* wurtzite HgSe: SOGGA elastic constant C44 11.67 GPa, polycrystalline Poisson's ratio ν (Hill average) 0.379, polycrystalline longitudinal sound velocity 2.966 km s⁻¹, transverse wave speed c_T in a polycrystalline solid 1.308 km s⁻¹, elastic Debye temperature θ_D 143.7 K [experimental value: HgSe (F-43m): Poisson's ratio 0.361 (isotropic average of measured elastic constants); HgSe (zincblende, F-43m): Debye temperature 151 K (from elastic constants, low-temperature limit)]
* Mn7CuO8 (P4/mmm), on the lattice of Mg7CuO8: MACE-MPA-0 (machine-learned potential) elastic constant C44 61.83 GPa, polycrystalline Poisson's ratio ν (Hill average) 0.381, polycrystalline longitudinal sound velocity 7.627 km s⁻¹, transverse wave speed c_T in a polycrystalline solid 3.346 km s⁻¹, elastic Debye temperature θ_D 528.1 K
* CdPtAu6 (I4/mmm): MACE-MPA-0 (machine-learned potential) elastic constant C44 32.91 GPa, polycrystalline Poisson's ratio ν (Hill average) 0.413, polycrystalline longitudinal sound velocity 3.107 km s⁻¹, transverse wave speed c_T in a polycrystalline solid 1.195 km s⁻¹, elastic Debye temperature θ_D 154.0 K
* Zr5MnRh4 (P4/mmm): PET-OMat-S (machine-learned potential) elastic constant C44 39.23 GPa, polycrystalline Poisson's ratio ν (Hill average) 0.398, polycrystalline longitudinal sound velocity 4.860 km s⁻¹, transverse wave speed c_T in a polycrystalline solid 2.002 km s⁻¹, elastic Debye temperature θ_D 260.0 K